DFT results

According to PBEsol, Hf$_4$CN$_3$ [I4/mmm, tetragonal] (pressure: 4 GPa) has an average volume per atom of 11.4 Å^3/atom. At the PBEsol level, Fe6PtNi [P4/mmm] shows a net magnetization of 2.11 Bohr magnetons per atom. Experimentally, unstrained PbSnO3 (Fd-3m) has a volume of 15.39 Å³/atom (diffraction). At the MACE-MPA-0 (machine-learned potential) level, PbSnO3 [Amm2] (-2% uniaxial strain along [001]) shows an average volume per atom of 14.2 Å^3/atom. According to LDA, Sr$_3$ZrTi$_2$O$_9$ [Cmmm, orthorhombic] has a CBM effective mass of 0.57 m_0. According to PBE, Zr$_3$GeO$_8$ [I-42m, tetragonal] (remark: doubtful: it includes the strain energy of another functional's geometry) has a formation enthalpy of -2.98 eV atom⁻¹. At the LDA level, SnGe$_2$O$_6$ [C2, monoclinic] ((010)-plane biaxial strain: +1%) (remark: doubtful: it relaxed to a cell whose proportions differ from the given one's by over 8%) shows a CBM effective mass of 0.35 m_0. According to MS2, HfTaCN [P4/mmm, tetragonal] has a theoretical VBM–CBM gap of 0.00 eV. According to PBE+D3(BJ), WMoS$_3$Se [P3m1, trigonal] has an average volume per atom of 17.9 Å^3/atom. In experiments on unstrained Si (phase not stated), the electron mass is 0.19 m_e (smallest effective mass). According to SCC-DFTB (tight binding), hexagonal diamond silicon ((10-10)-plane biaxial strain: +1%) has a CBM effective mass of 0.09 m_0. According to PBE, Ta$_5$P$_6$ [P6$_3$/mcm, hexagonal] (uniaxial [11-20] strain of +2%) has a theoretical VBM–CBM gap of 0.00 eV. In the lab, LaAlO3 (perovskite, R-3c) at ambient pressure shows a static permittivity of 23. According to PBEsol, rhombohedral LaAlO3 [R-3c] (at 6 GPa) has a total (electronic + ionic) dielectric constant of 24.1. According to MACE-MPA-0 (machine-learned potential), Y$_4$PO$_4$I [C2/m, monoclinic] has a lowest q = 0 optical phonon frequency ν$_{opt}$ (minus sign if imaginary) of -52.00 cm^-1. According to PBEsol, magnesium oxide (MgO) [P4$_2$/mnm, tetragonal] (+2% axial strain along [001] at fixed cross-section) has a directional harmonic mean hole mass ⟨1/m$_h$*⟩⁻¹ of 1.964 m_0, an energy relative to the unstrained structure of 2.956 meV per atom and a σ$_{uniaxial}$ (tensile > 0) of 4.023 GPa. According to PBEsol, MnCo$_3$PbGa$_3$ [R3, rhombohedral] ((0001)-plane biaxial strain: -2%) has a net magnetization of 0.64 Bohr magnetons per atom. At the revTPSS level, TiTaVSi$_6$ [P2, monoclinic] shows an electronic density of states near the Fermi level (within about 0.2 eV) of 0.291 states/eV per atom. At the MACE-MPA-0+D3(BJ) (machine-learned potential) level, ordered Sn$_{0.125}$Si$_{0.875}$C [P3m1, trigonal] shows a B$_0$ of 214 GPa. At the PBEsol level, CuBiO$_2$ [P4mm, tetragonal] shows a lattice parameter a of 4.020 angstrom, a c lattice constant of 3.460 angstrom, a density of 9.045 g/cm^3, an average nearest-neighbor distance ⟨d$_{NN}$⟩ of 2.104 angstrom, a minimum distance from O to its nearest neighbors of 2.035 angstrom and a first-shell O bond distance (max.) of 2.035 angstrom. At the PBEsol level, RuCo$_3$Si$_4$ [R3, rhombohedral] (uniaxial [1-100] strain of +1%) shows a lattice parameter a of 6.362 angstrom, a c lattice constant of 7.774 angstrom, a density of 7.179 g/cm^3, an average nearest-neighbor distance ⟨d$_{NN}$⟩ of 2.307 angstrom, a minimum distance from Ru to its nearest neighbors of 2.361 angstrom and a first-shell Ru bond distance (max.) of 2.805 angstrom. According to PBEsol, Pb$_2$TiSnO$_6$ [P4/mmm, tetragonal] has a formation enthalpy of -1.92 eV atom⁻¹. At the rVV10 level, Pb$_5$C$_4$Ge [P3m1, trigonal] shows a density of 8.614 g/cm^3, an average nearest-neighbor distance ⟨d$_{NN}$⟩ of 2.393 angstrom, a lattice parameter a of 3.898 angstrom, a c lattice constant of 16.95 angstrom and an average distance from the Pb site to its first coordination shell of 2.368 angstrom. According to PBE+U, Mn2TiV2O8 [P21/c] has a maximum spin magnetic moment on a single atom of 4.540 Bohr magnetons. According to PBE, phenacite-type germanium nitride (+2% biaxial (0001) strain at constant perpendicular cell length) has an average nearest-neighbor distance ⟨d$_{NN}$⟩ of 1.874 angstrom, a minimum distance from Ge to its nearest neighbors of 1.873 angstrom and a first-shell Ge bond distance (max.) of 1.894 angstrom. According to PET-MAD-S 1.6+D3(BJ) (machine-learned potential), BiAsSeTe$_2$ [R3m, rhombohedral] has a B$_0$ of 33 GPa. According to SCAN, strontium digallide (SrGa$_2$) [P6/mmm, hexagonal] (uniaxial [1-100] strain of -3%) has an electronic density of states near the Fermi level (within about 0.2 eV) of 0.387 states/eV per atom, a ⟨v$_F$⟩ of 6.215 10⁵ m/s and a σ$_{uniaxial}$ (tensile > 0) of -3.808 GPa. At the PET-OMat-S (machine-learned potential) level, ordered SnS$_{0.5}$Se$_{0.5}$ [Pmm2, orthorhombic] (remark: without LO-TO splitting) shows a maximum zone-center phonon frequency (no LO-TO splitting) of 137 cm^-1. At the PBEsol level, CoNiO2 [R-3m] (+1.5% uniaxial strain along [0001]) shows a net magnetization of 0.25 Bohr magnetons per atom. As measured, SrTiO3 (Pm-3m) has an electron mass of 1.5 mₑ (a cyclotron mass, at a low temperature, by quantum oscillations, on electron-doped single crystals). According to r²SCAN, STO (SrTiO$_3$) [Imma, orthorhombic] has a CBM effective mass of 0.62 m_0. At the PBE level, ordered Cs$_{0.5}$Rb$_{0.5}$Cl [P-3m1, trigonal] shows an elastic constant C$_{33}$ of 27.85 GPa and an elastic constant C$_{44}$ of 7.47 GPa. According to PBEsol, ordered Ge$_{0.75}$Si$_{0.25}$O$_2$ [C2, monoclinic] has a CBM effective mass of 0.52 m_0. According to PBEsol, HfTa$_2$Nb$_2$N$_5$ [I4mm, tetragonal] (+1.5% biaxial (001) strain at constant perpendicular cell length) (remark: doubtful) has an electronic density of states near the Fermi level (within about 0.2 eV) of 0.384 states/eV per atom and an energy relative to the unstrained structure of 12.50 meV per atom. At the EAM (force field) level, Pd$_2$Au [Immm, orthorhombic] (shear strain of +2.25% between the [100] and [010] directions) (remark: without LO-TO splitting) shows a maximum zone-center phonon frequency (no LO-TO splitting) of 167 cm^-1. At the r²SCAN level, GeSi$_5$ [P3m1, trigonal] (pressure: 3 GPa) (remark: without LO-TO splitting) shows a maximum zone-center phonon frequency (no LO-TO splitting) of 523 cm^-1.